{"formula": "Ge3Si", "sg": "P-6m2, no. 187", "case": "ε_[0001] = -3%, uniaxial", "xc": "DFT (LDA)", "E_strained − E_unstrained [meV per atom]": 10.16, "σ_uniaxial (tensile > 0) [GPa]": -4.884}
{"formula": "Zn2Ge2AsP3", "sg": "C2, no. 5", "case": "P = 6 GPa", "xc": "DFT-PBEsol", "mh* (harmonic average over directions) [m₀]": 0.191}
{"formula": "γ-TiH", "sg": "P42/mmc, no. 131", "xc": "TPSS", "D(E) averaged from about 0.2 eV below to about 0.2 eV above EF [states/eV per atom]": 0.557, "average Fermi velocity [10⁵ m/s]": 2.596}
{"formula": "La2SSe2", "sg": "P-6m2, no. 187", "xc": "PET-OMat-S+D3(BJ) (machine-learned potential)", "Hill shear modulus [GPa]": 11.21, "isotropic Young's modulus in the Voigt–Reuss–Hill (VRH) scheme [GPa]": 31.30, "second-order elastic constant C11 [GPa]": 76.31, "second-order elastic constant C12 [GPa]": 66.51, "second-order elastic constant C13 [GPa]": 11.91, "second-order elastic constant C33 [GPa]": 118.9}
{"formula": "ReMoO6", "sg": "P4212, no. 90", "case": "-2% (100) biaxial strain", "xc": "DFT-PBEsol", "cell length c [Å]": 7.451, "crystal density [g/cm3]": 6.036, "mean NN distance [Å]": 1.869, "shortest center-to-vertex distance in the Re coordination polyhedron [Å]": 1.843, "longest Re–X distance (X = first-shell neighbor) [Å]": 1.881, "strain perpendicular to the (100) plane [%]": 0.569}
{"formula": "LiNbO3-type ZnSnO3", "sg": "R3c", "case": "+2% uniaxial strain along [11-20]", "observed": "unstrained ZnSnO3 (R3c): band gap 3.4 eV", "xc": "PBE0@PBE", "calculated band gap [eV]": 3.7}
{"formula": "hexagonal close-packed Ti", "observed": "volume 17.66 Å³/atom (diffraction)", "xc": "DFT-PBE", "cell volume per atom [Å^3/atom]": 17}
{"formula": "ZrMoC2", "sg": "R-3m", "case": "at 9 GPa", "xc": "PET-MAD-S 1.6 (machine-learned potential)", "cell volume per atom [Å^3/atom]": 11}